DFT results

When ZnVGe (space group P4/nmm, #129) is calculated with DFT (PBEsol) (remark: without LO-TO splitting), the highest zone-center phonon is 310 cm⁻¹.
When YAl2 (space group P6/mmm) (-2% biaxial strain in the (0001) plane) is calculated with r2SCAN meta-GGA (remark: doubtful), the energy relative to the unstrained cell is 9.443 meV/atom.
We ran r2SCAN meta-GGA on Pb6S5Se (space group P-3m1, #164) and found that its lowest optical phonon at the zone centre (negative if imaginary) is 23.91 cm⁻¹.
We ran optB88-vdW on Co2Ir (space group P-6m2) (remark: not the ground state) and found that its density of states within about 0.2 eV of the Fermi level is 1.409 states/eV per atom, its spin polarisation near the Fermi level is 1.62 % and its largest spin moment on one atom is 1.660 μB.
When Ta3Mn3Ir3Al2Tl (space group Imm2, #44) is calculated with HSE06 hybrid DFT, the calculated band gap is 1.02 eV.
When PdB (space group Cmcm, #63) is calculated with CHGNet 0.3.0 (machine-learned potential), the volume is 10.7 Å³ per atom.
We ran vdW-DF-cx on LiPdP (space group F-43m, #216) (in the CuPdP lattice) and found that its calculated band gap is 0.00 eV.
When MoNi2Si3 (space group R3m, #160) is calculated with r2SCAN meta-GGA, the density of states within about 0.4 eV of the Fermi level is 0.454 states/eV per atom.
When Ta2ZrCN2 (space group Pm) is calculated with HISS, the volume is 12.1 Å³ per atom.
We ran PET-OMAD-S (machine-learned potential) on Sr3GaO (space group Pm-3m, #221) and found that its longitudinal speed of sound in a polycrystal is 4.258 km/s, its transverse speed of sound in a polycrystal is 2.575 km/s and its elastic Debye temperature is 285.9 K.
When ZrMo2C (space group Cmmm, #65) is calculated with HSE06 hybrid DFT, the density of states within about 0.2 eV of the Fermi level is 0.548 states/eV per atom and the mean Fermi velocity is 3.857 10⁵ m/s.
When Al6As5Sb (space group P-4m2) (at 3 GPa) is calculated with r2SCAN meta-GGA, the lowest optical phonon at the zone centre (negative if imaginary) is 57.67 cm⁻¹, the mean lattice thermal conductivity at 300 K is 48.82 W/(m K), the lattice thermal conductivity across the c axis at 300 K is 56.18 W/(m K), the lattice thermal conductivity along the c axis at 300 K is 34.08 W/(m K) and the mean lattice thermal conductivity at 300 K with a single isotope of each element is 49.22 W/(m K).
We ran r2SCAN meta-GGA on Zr3NiO (space group Cmcm, #63) (biaxially strained by +1.5% in the (010) plane) (remark: without LO-TO splitting) and found that its highest zone-center phonon is 411 cm⁻¹.
Experiment gives SrZn5 (Pnma) a volume of 19.59 Å³/atom (diffraction). We ran HSE06 hybrid DFT on SrZn5 (space group P6/mmm, #191) and found that its volume is 19.1 Å³ per atom.
We ran DFT (PBEsol) on MgZnHg4Se4Te2 (space group Cm, #8) (2 GPa) and found that its volume is 27.9 Å³ per atom.
When BaLaCl5 (space group C2/c, #15) is calculated with DD-r2SCANH+SOC, the calculated smallest direct gap is 7.069 eV.
We ran DFT-LDA on VNb (space group P4/nmm, #129) and found that its lowest optical phonon at the zone centre (negative if imaginary) is 113.3 cm⁻¹.
As measured, unstrained AlAs (zincblende, F-43m) has a band gap of 2.15 eV (298 K). When NiAs-type aluminium arsenide (+2% uniaxial strain parallel to [0001]) is calculated with SCAN, the calculated band gap is 0.00 eV.
When NbVF6 (space group I4/mmm, #139) (+1% uniaxial strain parallel to [110]) is calculated with DFT (PBEsol), the lattice constant a is 5.669 Å, the lattice constant c is 7.909 Å, the density is 3.369 g/cm³, the mean distance to the nearest neighbour is 1.985 Å, the shortest distance from Nb to its first shell of neighbours is 1.983 Å and the longest distance from Nb to its first shell of neighbours is 2.021 Å.
We ran r2SCAN+SOC on WMo3 (space group Immm, #71) and found that its density of states within about 0.4 eV of the Fermi level is 0.547 states/eV per atom.
When Pb4S3Te (space group Amm2, #38) is calculated with PBEsol0, the calculated band gap is 1.50 eV.
When ZnHgO2 (space group R-3m) is calculated with PET-OMAD-S+D3(BJ) (machine-learned potential), the volume is 13.0 Å³ per atom.
We ran r2SCAN meta-GGA on LuTaSe4 (space group P2/c) (-2% uniaxial strain along [010]) and found that its lowest optical phonon at the zone centre (negative if imaginary) is 53.06 cm⁻¹.
When TiSnO4 (space group I-4m2, #119) is calculated with HSE06 hybrid DFT, the calculated band gap is 3.93 eV.
When Mg4HgS2Se3 (space group R3m, #160) is calculated with PET-OMAD-S (machine-learned potential), the bulk modulus is 50 GPa.
We ran DFT (PBEsol) on CdZnO2 (space group Pmc21, #26) and found that its volume is 13.8 Å³ per atom.
When MgGa2SeS2Te (space group P1, #1) is calculated with rMS-RPBEl, the formation energy is -0.72 eV per atom.
We ran rVV10 on Zr4S5Se3 (space group Cm, #8) and found that its volume is 24.2 Å³ per atom.
When ScW2Al4 (space group I4/mmm, #139) is calculated with r2SCAN meta-GGA, the volume is 16.5 Å³ per atom.
When Hf2ZnGa (space group Fm-3m, #225) is calculated with PET-MAD-S 1.6 (machine-learned potential) (remark: doubtful: the cell is unstable against strain in DFT), the elastic constant C11 is 109.5 GPa, the elastic constant C12 is 117.8 GPa and the elastic constant C44 is 62.25 GPa.
When Mg2AgInSe4 (space group Cm) is calculated with r2SCAN meta-GGA, the electron effective mass is 0.15 electron masses.
We ran BLYP on LaCuAlSi2 (space group I4mm, #107) (in the LaPtAlSi2 lattice) and found that its density of states within about 0.2 eV of the Fermi level is 0.308 states/eV per atom.